compound, space group, case, experiment, theory, remark, result
Sn₂Ge₂SSe₃, Pm, "ultrathin sheet, thickness of 2 layers", -, LDA, doubtful, E_vac − E_CBM 4.38 eV
Cs2LiGaH4F2, C2/m, "Sn substituting for Ga, 1 in 4", -, PBEsol, -, cell length a 10.77 Å; b 6.047 Å; c 5.073 Å; average distance from the dopant site to its 4 nearest neighbors 1.976 Å; relative change in volume per atom 4.284 %
A15 niobium-germanium, -, -, -, r2SCAN, doubtful, DOS near EF (about ±0.4 eV) 0.970 states/eV per atom
M-yttrium tantalate, C2/c, -, -, PBE, -, average ε∞ 4.611; long-wavelength refractive index n∞ averaged over polarisation directions 2.147
copper germanium selenide (Cu₂GeSe₃), Cc, "(0 1 0)-oriented surface, 11.8 Å thin film", -, PET-MAD-S 1.6 (machine-learned potential), -, specific surface energy 0.39 J m-2
(1 1 0) zinc blende beryllium sulfide surface, F4̄3m, 20.7 Å thin film, -, HSE06@PBE, -, calculated direct band gap 4.265 eV
Cs5ClBr4, I4/m, "(100) surface, 16.9 Å film", -, PBE, -, E_vac − E_CBM 0.78 eV
ordered WS₁.₅Se₀.₅, Cm, "ultrathin sheet, thickness of 2 layers", -, r²SCAN+rVV10, -, calculated VBM–CBM gap 1.32 eV
Mg2CdZnO4, P3m1, "Cl substituting for O (next to 1 Mg and 3 Zn), 25% Cl", -, PBEsol, doubtful, net spin magnetisation per cell 0.281 Bohr magnetons; maximum local spin moment 0.069 Bohr magnetons
akimotoite (magnesium metasilicate), R3̄, "(0001)-oriented surface, 13.7 Å thin film", "bulk MgSiO3 (enstatite, Pbca): band gap = 8.8 eV (300 K, normal-incidence specular reflectance)", HSE06@PBE, -, calculated direct band gap 5.539 eV
TiZrHf₂N₄Br₄, Fmm2, "ultrathin sheet, thickness of 2 layers", -, HSEsol, -, calculated direct band gap 2.247 eV
rhodium metal (Rh), -, "(1 1 1)-oriented surface, 8.7 Å thin film", -, SCAN, doubtful: it includes the strain energy of another functional's geometry, specific surface energy 2.21 J m-2
Sn₂TiS₆, -, ultrathin sheet, -, r2SCAN, -, valence band maximum below the vacuum level 6.68 eV
(1 0 0) monoclinic AlGaO₃ surface, -, 5.8 Å thin film, "AlGaO3 (alloy, R-3c): band gap = 6.45 eV (film, XPS energy-loss onset)", HSE06@PBE, -, calculated direct band gap 5.067 eV
Na₂Si₂Se₅, Cmcm, "Hᵢ[0] center, supercell size: 36 atoms, reference: pure elements", -, PET-OMat-S (machine-learned potential), -, formation energy E_f 1.03 eV
Cd₃S₂Te, P3̄m1, -, -, r2SCAN, -, DOS near EF (about ±0.2 eV) 0.162 states/eV per atom
ordered AgBr₀.₅Cl₀.₅, P4/mmm, -, -, vdW-DF-cx, -, atomic volume 22.4 Å³/atom
TeCrO₆, Pm, -, -, PBE, doubtful: it includes the strain energy of another functional's geometry, formation energy from the elements -0.80 eV atom⁻¹
MoWSSe₃, Pmn2₁, -, -, PET-OMAD-S+D3(BJ) (machine-learned potential), -, formation energy from the elements -0.73 eV atom⁻¹
Al₂Ga₂InN₅, Cm, "V_N[0] center (next to 4 Al), 30 atoms per supercell", -, WC, -, calculated widest gap in the density of states around EF 1.249 eV; calculated E_LUMO − E_HOMO 0.000 eV
(1 0 1) ordered Sr₀.₅Ba₀.₅H₂ surface, P4/mmm, 7.1 Å thin film, -, HSEsol, -, valence band maximum below the vacuum level 4.79 eV
rock-salt ScC, Fm-3m, "(001) surface, 13.9 Å film", -, PBEsol, -, work function 4.38 eV
(0 1 0) NiPtGeSi surface, P2₁/m, 3.5 Å thin film, -, r2SCAN, doubtful, DOS near EF (about ±0.2 eV) 0.323 states/eV per atom
Mo₃AlC₂N₂, P3̄m1, "O_N center, 25% O doping", -, PBEsol, -, DOS near EF (about ±0.4 eV) 0.255 states/eV per atom